At the AM05 level, Cu₃O [P3̄1m, #162] (at p = 12 GPa) shows a calculated E_gap of 0.0 eV.
According to r2SCAN, Ra2YAsO6 [Fm-3m] (remark: doubtful) has an electron band mass of 0.54 m_0.
At the SevenNet-0 (machine-learned potential) level, Hf₄ZnP [I422, #97] shows a lowest ω_opt(Γ) (< 0 if imaginary) of 67.83 cm^-1.
According to PBEsol, SrAuAg [P6̄m2, #187] has an atomic volume of 25 Å^3/atom.
According to PET-OMat-S (machine-learned potential), TiIr2Al [Fm-3m] has an atomic volume of 15 Å^3/atom.
According to MACE-MPA-0 (machine-learned potential), NaLiTe [P6̄2m, #189] has an atomic volume of 25 Å^3/atom. Experimentally, NaLiTe (Pnma) has a volume of 25.07 Å³/atom (diffraction).
According to r2SCAN, SrNiRuGe₂ [I4̄m2, #119] ((001) in-plane biaxial strain of +1.5%) has an atomic volume of 19 Å^3/atom.
According to PBEsol, α-GeTe [R3m] (-0.5% uniaxial strain along [1-100]) (remark: without LO-TO splitting) has a highest Γ-point phonon frequency of 122 cm^-1. Experimentally, unstrained GeTe (rhombohedral, R3m) has a highest zone-centre phonon of 122 cm⁻¹ (A1 mode, Raman).
According to r2SCAN, Ga2PSb [Cm] (remark: without LO-TO splitting) has a highest Γ-point phonon frequency of 356 cm^-1.
At the PET-OMat-S (machine-learned potential) level, Al₅P₄Sb [R3m, #160] shows an isotropic shear modulus μ (Hill approximation) of 40.19 GPa, a Hill-averaged Young's modulus of 101.7 GPa, an elastic modulus C11 of 127.5 GPa, an elastic modulus C12 of 45.44 GPa, an elastic modulus C13 of 38.16 GPa and an elastic modulus C33 of 151.3 GPa.
According to LAK, CoMn [Pm-3m] (remark: doubtful) has an atomic volume of 13 Å^3/atom.
According to HSE12s, CuSn₂GaO₄ [C2/m, #12] has a transverse acoustic velocity vT in polycrystalline form of 2.638 km/s and a Debye temperature from elastic wave velocities of 359.6 K.
According to SevenNet-l3i5 (machine-learned potential), NaMnCl₃ [R3̄, #148] ((112̄0) in-plane biaxial strain of +1.5%) has a strain-induced change in total energy of 1.408 meV per atom and a mean in-plane stress (negative in compression) of 0.615 GPa.
At the sX-LDA level, GaAl3N2As2 [P3m1] shows a calculated E_gap of 0.0 eV.
According to PBEsol, rhombohedral V₂O₃ ((101̄0) in-plane biaxial strain of -2%) has a net magnetization of 0.4 μB/atom.
At the r2SCAN level, RbAuICl [Cm] (on the lattice of KAuICl) shows a calculated E_gap of 3.4 eV.